Within AM05, Nb₅Mo₃ (R32) is found to have a computed energy gap of 0.00 eV.

Within DFT-PBE, TiBiFe₂O₆ (R3) (+4.5% biaxial strain in the (0001) plane) is found to have an average DOS within approximately ±0.2 eV of the Fermi level of 0.624 states/eV per atom and a max. atomic spin moment ms of 3.452 μB.

PtSSe (C2) was studied in PET-OMat-S (machine-learned potential) (remark: doubtful: it includes the strain energy of another functional's geometry), where its formation energy equals -0.35 eV atom⁻¹.

Within DFT-PBEsol, La₂ScAlO₆ (I4/m) (+2% uniaxial strain along [100], other dimensions held) is found to have a mean NN distance of 2.038 Å, a shortest O nearest-neighbour distance of 1.882 Å and a longest O bond length in the first coordination shell of 2.096 Å.

Within MACE-MPA-0 (machine-learned potential), In4GaAlAs6 (Cm) is found to have a θD from elastic constants of 237.9 K.

Au10CdSn (C2) was studied in DFT-r2SCAN, where its average DOS within approximately ±0.4 eV of the Fermi level equals 0.278 states/eV per atom.

Ba2CaWO6 (I4/m) (-1.5% biaxial strain in the (110) plane) was studied in vdW-DF, where its average volume per atom equals 15.4 Å3/atom. When unstrained Ba2CaWO6 (I4/m) is measured, the volume is 14.76 Å³/atom (diffraction).

PbZrN₂ (P3m1) (at 1.5 GPa) was studied in HSEsol, where its computed energy gap equals 1.36 eV.

Within DFT-PBE, AuAgPd₂In₂ (P-6m2) is found to have an average volume per atom of 18.3 Å3/atom.

Within PBE+U, Na₃LiNiO₃ (Cc) is found to have a max. atomic spin moment ms of 1.610 μB.

PdNiSi₂ (Pmn2₁) (-3% biaxial strain in the (100) plane) was studied in DFT-PBE, where its longest Ni bond length in the first coordination shell equals 2.796 Å and its ε⊥ (normal to the (100) plane) equals 4.154 %.

w-BN (P6₃mc) was studied in PET-OMat-S (machine-learned potential) (remark: doubtful: it includes the strain energy of another functional's geometry), where its formation energy equals -1.25 eV atom⁻¹. When it is measured, the formation enthalpy is -263.2 kJ/mol (powder, 298.15 K, fluorine bomb calorimetry).